Ce4AuPdCu2 in Pmmm, at 3 GPa by MACE-MPA-0 (machine-learned potential) -> average volume per atom 20.6 Å3/atom
Hg6SSe4Te in P3m1 by Stillinger-Weber (force field) -> bulk modulus K 51 GPa
copper(I) iodide (CuI), free-standing 2D crystal by PBE (remark: doubtful) -> hole eff. mass (directional harmonic avg.) 0.792 m0
TiO2 in P3221 by rigid-ion Morse (force field) (remark: doubtful) -> average volume per atom 19.2 Å3/atom [measured: TiO2 (P42/mnm): volume = 10.41 Å³/atom (diffraction)]
AlB2-type scandium diboride, uniaxial [11̄00] strain of -1.5% by PBEsol -> calculated energy gap 0.00 eV [measured: unstrained ScB2 (P6/mmm): band gap = 0 eV (a metal, no gap)]
Sn₂HfGeN₄ in Cm by PBE -> average volume per atom 15.8 Å3/atom
GeTi₃O₈ in P312, uniaxial [0001] strain of -3% by HSE06 -> calculated minimum direct band gap 5.244 eV
α-tin monoxide in P4/nmm, -1% isotropic strain within the (001) plane by rVV10 -> lowest optical phonon frequency at Γ (imaginary shown as negative) 109.9 cm⁻¹